With r2SCAN+U, we obtain for DyYFe2O6 [Pmc2_1] a K0 of 195 GPa. Calculations on Ta4GeAs3 [Pmm2] with r²SCAN yield a K0 of 183 GPa. With r²SCAN, we obtain for α-SrUO4 a K0 of 147 GPa. Calculations on SrV2O6 [C2/m] with r²SCAN yield a K0 of 27 GPa. Calculations on Co5Al3O12 [Pc] with r2SCAN+U yield a K0 of 266 GPa. Calculations on NaYCl4 [P2/c] with GGA-PBE yield a K0 of 17 GPa. With GGA-PBE, we obtain for cubic Ti2C a K0 of 140 GPa. With r²SCAN, we obtain for Gd2CuO4 [Cmce] a K0 of 133 GPa. Calculations on Mg2TiO4 [Pnma] with r²SCAN yield a K0 of 115 GPa. In the lab, Mg2TiO4 (cubic inverse spinel, Fd-3m) shows a bulk modulus of 152 GPa (ultrasonic measurements). With r2SCAN+rVV10, we obtain for BaMgSi [Pnma] a K0 of 37 GPa. With r²SCAN, we obtain for CaCuSb [P6_3/mmc] a K0 of 58 GPa. Calculations on Be4AlPS4 [I-4] with r²SCAN yield a K0 of 90 GPa.